r2SCAN run on tetragonal Cu4BP (No. 123) finished: density of states within about 0.2 eV of the Fermi energy = 0.392 states/eV per atom, isotropically averaged Drude plasma energy = 7.690 eV, unscreened plasma energy in the basal plane = 7.846 eV, Drude ħω_p (c-axis component) = 7.367 eV, mean ρ0 × λ over crystal directions = 7.001 10⁻¹⁶ Ω m², ρλ perpendicular to the c-axis = 6.611 10⁻¹⁶ Ω m²
LDA run on cubic Mn3Ga (No. 225) finished: density of states within about 0.2 eV of the Fermi energy = 1.161 states/eV per atom, mean Fermi velocity ⟨vF⟩ = 1.649 10⁵ m/s, DOS spin polarization near EF = 81.53 %, largest atomic spin magnetic moment = 1.965 μB; vs lab value: Mn3Ga (I4/mmm): ordered moment = 3 μB (powder, for Mn, neutron diffraction)
PBEsol run on orthorhombic RbIn2 (No. 74) finished: density of states within about 0.2 eV of the Fermi energy = 0.659 states/eV per atom, Voigt–Reuss–Hill shear modulus = 11.04 GPa, isotropic Young's modulus in the Voigt–Reuss–Hill (VRH) scheme = 28.47 GPa, Poisson's ratio (Voigt–Reuss–Hill average) = 0.290, longitudinal sound velocity vl (polycrystalline) = 2.646 km/s, shear sound speed (polycrystalline) = 1.440 km/s
r2SCAN run on cubic ZrNi4Sn (No. 216) finished: density of states within about 0.2 eV of the Fermi energy = 0.888 states/eV per atom, isotropically averaged Drude plasma energy = 2.326 eV, mean ρ0 × λ over crystal directions = 16.66 10⁻¹⁶ Ω m²
HSE06 run on Zr3Co2In3 (P-62m) finished: density of states within about 0.2 eV of the Fermi energy = 0.307 states/eV per atom
PBEsol run on orthorhombic RhPt2Cu (No. 47) finished: density of states within about 0.2 eV of the Fermi energy = 1.320 states/eV per atom, mean Fermi velocity ⟨vF⟩ = 2.598 10⁵ m/s, Voigt–Reuss–Hill shear modulus = 90.93 GPa, isotropic Young's modulus in the Voigt–Reuss–Hill (VRH) scheme = 244.2 GPa, Poisson's ratio (Voigt–Reuss–Hill average) = 0.343, longitudinal sound velocity vl (polycrystalline) = 4.766 km/s
r2SCAN+rVV10 run on V2B3 (Cmcm), +3% uniaxial strain along [100] finished: density of states within about 0.2 eV of the Fermi energy = 0.395 states/eV per atom, E_strain = 10.36 meV atom⁻¹, applied uniaxial stress (σ > 0 for tension) = 13.20 GPa
PBEsol run on CaPtPb2O6 (Cmmm), +1.5% uniaxial strain along [100] (remark: doubtful: the average over energy may be far from the value at the Fermi level itself, and can even change the other way) finished: density of states within about 0.2 eV of the Fermi energy = 0.304 states/eV per atom
AM05 run on BaInZn2Ge (Imm2) finished: density of states within about 0.2 eV of the Fermi energy = 0.266 states/eV per atom
r2SCAN run on trigonal GaAl3N3As (No. 156), fixed GaAl3N3Sb cell finished: density of states within about 0.2 eV of the Fermi energy = 0.137 states/eV per atom
LDA run on LuIr (P63/mmc), -2.4% uniaxial strain along [0001] finished: density of states within about 0.2 eV of the Fermi energy = 0.977 states/eV per atom, mean Fermi velocity ⟨vF⟩ = 3.914 10⁵ m/s
r2SCAN run on TiV2CN2 (P-3m1), on the lattice of TiNb2CN2 finished: density of states within about 0.2 eV of the Fermi energy = 0.756 states/eV per atom, isotropically averaged Drude plasma energy = 4.271 eV, unscreened plasma energy in the basal plane = 4.650 eV, Drude ħω_p (c-axis component) = 3.389 eV, mean ρ0 × λ over crystal directions = 8.750 10⁻¹⁶ Ω m², ρλ perpendicular to the c-axis = 7.766 10⁻¹⁶ Ω m²
r2SCAN run on Ga2AlPSb2 (P3m1), +1.5% uniaxial strain along [1-100], other dimensions held finished: density of states within about 0.2 eV of the Fermi energy = 0.028 states/eV per atom, E_strain = 2.004 meV atom⁻¹, applied uniaxial stress (σ > 0 for tension) = 1.611 GPa
r2SCAN run on cubic Hf2RuRh (No. 225), fixed Ti2RuRh cell finished: density of states within about 0.2 eV of the Fermi energy = 0.606 states/eV per atom, mean Fermi velocity ⟨vF⟩ = 5.265 10⁵ m/s
LDA run on orthorhombic YSn (No. 63) finished: density of states within about 0.2 eV of the Fermi energy = 0.542 states/eV per atom, mean Fermi velocity ⟨vF⟩ = 4.647 10⁵ m/s
AM05 run on cubic LaYAuZn (No. 216) finished: density of states within about 0.2 eV of the Fermi energy = 0.868 states/eV per atom, mean Fermi velocity ⟨vF⟩ = 4.000 10⁵ m/s